Calculated properties

According to r²SCAN, GeSi3O8 in Pmmm has a minimum optical phonon frequency ω_min at the Γ point (imaginary modes negative) of 203.3 1/cm, an average lattice thermal conductivity at 300 K of 50.06 W m⁻¹ K⁻¹ and a κl,avg (300 K, no isotope scattering) of 51.95 W m⁻¹ K⁻¹.
According to r²SCAN, MoRu3Si2 in P4/mmm has an a-axis length of 2.872 Å, a lattice constant c of 9.498 Å, a D_calc of 9.654 g/cm³ and an average nearest-neighbour interatomic distance of 2.520 Å.
According to PBEsol+D3(BJ), NaGaH4 in F-43m has a minimum optical phonon frequency ω_min at the Γ point (imaginary modes negative) of -380.0 1/cm, an average high-frequency dielectric constant of 3.663, an orientationally averaged refractive index in the long-wavelength limit of 1.914 and a Δn (ne − no) of 0.000.
At the GGA-PBEsol level, HfIrCu2 in P4/mmm shows a Debye characteristic temperature from elastic data of 284.8 K.
At the r²SCAN level, α-SnS (external pressure of 3 GPa) shows an atomic volume of 23 A^3/atom. Experiment gives SnS (Pnma) at ambient pressure a volume of 24.19 Å³/atom (diffraction).
At the r²SCAN level, MgSiO3 post-perovskite shows a D_calc of 4.114 g/cm³, an average nearest-neighbour interatomic distance of 1.843 Å, an a-axis length of 2.684 Å, a b-axis lattice constant of 9.080 Å, a lattice constant c of 6.650 Å and an average distance from the Si site to its 6 nearest neighbors of 1.800 Å. In the lab, MgSiO3 (orthorhombic) shows a density of 3.198 g/cm³ (single crystal, 298 K, X-ray density).
According to GGA-PBEsol, KRbPdO2 in C2/m has a theoretical Eg of 1.3 eV.
According to AM05, SnAs in P63/mmc (remark: doubtful) has a mean carrier speed at the Fermi energy of 9.596 10⁵ m/s.